r2SCAN+rVV10 run on PbSeO3 [R3m] finished: B0 = 37 GPa
r²SCAN run on ScAlTeO6 [P312], temperature: 300 finished: phonon thermal conductivity along the c axis at room temperature from r2SCAN Boltzmann transport calculations = 11.83 W/mK
r²SCAN run on Zn4PdO5 [P4_2/mmc] finished: ε∞ (r2SCAN) = 5.00
r²SCAN run on ScMo2B6 [R-3m] finished: formation energy from the elements = -0.64 eV/atom
r²SCAN run on NiAg5Al2 [P4/mmm] finished: formation energy from the elements = -0.18 eV/atom
DD-RSH-CAM with spin-orbit coupling run on orthorhombic InS [Pnnm] finished: theoretical lowest direct band-to-band transition energy minus band gap in DD-RSH-CAM = 0.57 eV
r²SCAN run on Y3AlO [Pm-3m] finished: shear modulus of elasticity = 54 GPa, elastic modulus = 136 GPa
r²SCAN run on Ti4Be5Si3 [P2] finished: net spin moment = 0.00 μB per atom
r2SCAN+rVV10 run on CsSb(SO4)2 [P-3], (01-12) surface finished: surface energy σ = 0.18 J/m2
r²SCAN run on Zn5O4S [Pnma] finished: density = 6.18 g/cc, energy relative to competing phases = 259 meV atom⁻¹, atomisation energy per atom = 3.41 eV/atom, electronic density of states at the Fermi level N(EF) = 0.04 per eV per atom
r²SCAN run on AuIn2 [R-3m] finished: net spin moment = 0.00 μB per atom
r²SCAN run on CaCu2Al [R-3m], (0001) surface finished: work function Φ = 2.61 eV
r²SCAN run on ScB3 [P6/mmm], (30-32) surface finished: surface energy σ = 1.69 J/m2
strained cells' stresses (r2SCAN+rVV10) run on TlCuHfTe3 [Pnma] finished: longitudinal elastic modulus (AMSET input) = 57 GPa
r²SCAN run on Pt13As2S24 [C2/m] finished: B0 = 49 GPa
r2SCAN, from the optical spectrum run on LuC [Fm-3m], wavelength: 633, thickness: 10 finished: intraband plasma energy ħω_p = 7.18 eV
r²SCAN run on KNi2In9 [P6/mmm] finished: B0 = 51 GPa
G0W0@r2SCAN run on CdSnI6 [R3] finished: fast impact-ionisation onset E_onset (electrons, G0W0) = 7.6 eV, G0W0 onset energy for rapid impact ionization by hot holes = 2.4 eV, electron lifetime τ(Ec + 15 eV) from G_0W_0 = 0.85 fs, theoretical G₀W₀ bandgap Eg entering the impact ionisation rates = 2.11 eV
r2SCAN+rVV10 run on orthorhombic SiSe2 finished: net spin moment = 0.00 μB per atom
r²SCAN run on NaSrAu2Sb2 [P-3m1] finished: shear modulus of elasticity = 16 GPa, elastic modulus = 41 GPa
r2SCAN+rVV10 run on Nd2BiTe4 [Imma], (011) surface finished: surface energy σ = 0.40 J/m2
r2SCAN, from the optical spectrum run on LiPd3Ge2O6 [C2/m] finished: intraband plasma energy ħω_p = 3.76 eV
r2SCAN+rVV10 run on Cu2InSbS4 [Cm] finished: B0 = 54 GPa
r²SCAN run on TaW3B4 [Imm2] finished: B0 = 344 GPa; vs experiment: Ta0.25W0.75B (alloy, Cmcm): bulk modulus 340 GPa (radial X-ray diffraction in a diamond-anvil cell)
a photodiode's simulation (drift-diffusion, with HSE06's gap and AMSET on r2SCAN's bands) run on KNaZnIn2O5 [P3m1], wavelength: 248, thickness: 2000, diameter: 50, bias: 3, gap: HSE06, bands: semilocal finished: photodiode cut-off frequency = 6.96 GHz, photodiode quantum efficiency (QE) at 248 nm = 100 %, bandwidth-efficiency product (BEP) = 6.96 GHz, saturation current density J_sat = 369.3 A/cm²
r²SCAN run on TiZn4 [R-3m] finished: density = 7.00 g/cc, energy relative to competing phases = 116 meV atom⁻¹, atomisation energy per atom = 2.18 eV/atom, electronic density of states at the Fermi level N(EF) = 0.46 per eV per atom
r²SCAN run on ZrSn3O8 [Pmn2_1] finished: r2SCAN phonon thermal conductivity in the a direction at room temperature from Boltzmann transport theory = 31.80 W/mK, r2SCAN lattice thermal conductivity κL in the b direction at room temperature from the phonon Boltzmann equation = 20.28 W/mK, phonon thermal conductivity along the c axis at room temperature from r2SCAN Boltzmann transport calculations = 21.84 W/mK, thermal-conductivity-weighted median phonon mean free path at room temperature from r2SCAN BTE calculations = 59.0 nm, κL (avg., isotopically pure, 300 K, r2SCAN-BTE) = 25.45 W/mK, fractional four-phonon contribution to the inverse lifetime of heat-carrying phonons at room temperature from Boltzmann transport theory at the r2SCAN level = 4.0 %
r2SCANh run on Ga2GeSi2As2Se2 [P21] finished: atomic volume = 23.0 Å³/atom
r²SCAN run on Ti11N20 [P4/mmm] finished: atomic volume = 10.7 Å³/atom
r²SCAN run on Ta2W2B [Cmcm], (010) surface finished: surface energy σ = 3.67 J/m2
r²SCAN run on Cu2ZnSiSe2S2 [C2] finished: atomic volume = 19.4 Å³/atom
Boltzmann equation in r2SCAN+rVV10 run on RbNaSn2Sb2 [P3m1], temperature: 300 finished: r2SCAN BTE lattice thermal conductivity at room temperature, averaged over x, y and z = 1.22 W/mK, 300 K lattice thermal conductivity (LTC) in the lowest-κ direction from r2SCAN Boltzmann transport calculations = 0.75 W/mK, lattice thermal conductivity anisotropy ratio κ_max/κ_min at room temperature (BTE, r2SCAN) = 1.95, mean fractional phonon linewidth at room temperature from r²SCAN Boltzmann transport calculations = 3.65 %, off-diagonal fraction κOD/κL at room temperature (BTE, r2SCAN) = 6.48 %